First-principles data

B2 RbCl by DFT (LDA) => volume 27.1 Å3/atom; vs experiment: RbCl (Fm-3m): volume = 35.63 Å³/atom (diffraction)
FeB-type HfSi by PET-OMAD-S (machine-learned potential) => volume 16.7 Å3/atom; vs experiment: volume = 16.97 Å³/atom (diffraction)
C1 N1 Zr2 (P4/mmm, tetragonal) by DFT-PBEsol => volume 12.3 Å3/atom
Ge2 Si3 (Cm, monoclinic) by DFT-PBE => volume 21.7 Å3/atom
Al3 Cd2 In1 O8 (R-3m, rhombohedral) by DFT (LDA) => volume 11.0 Å3/atom
As1 Ga4 N3 (Amm2, orthorhombic) by MACE-MPA-0 (machine-learned potential) => volume 14.3 Å3/atom
H1 O3 Zr2 (Pn-3m, cubic) by DFT-PBE => volume 11.0 Å3/atom
manganochromite (Cr2MnO4) by PW91 (remark: not the ground state) => volume 11.0 Å3/atom; vs experiment: volume = 10.72 Å³/atom (diffraction)
Cd1 Mg4 O6 Zn1 (Pm, monoclinic) by DFT-PBEsol => volume 10.1 Å3/atom
Al4 Co2 Pt1 Ti1 (Amm2, orthorhombic) by SevenNet-0 (machine-learned potential) (remark: doubtful: it relaxed to a cell whose proportions differ from the given one's by over 8%) => volume 13.6 Å3/atom
Zn4CdS4Se (Cm) by DFT-PBE => volume 22.3 Å3/atom
Ag1 K1 (P4/mmm, tetragonal) by DFT (LDA) => volume 27.2 Å3/atom
Ga1 In4 N6 Y1 (P-3m1, trigonal) by DFT-PBEsol => volume 12.3 Å3/atom
NiCu (C2/m) by DFT (LDA) => volume 10.4 Å3/atom
Al2 As3 Ga2 Sb1 (R3m, rhombohedral) by PET-MAD-S 1.6 (machine-learned potential) => volume 24.3 Å3/atom
Ge1 Se1 Sn2 Te2 (P3m1, trigonal) by DFT (r2SCAN) => volume 29.7 Å3/atom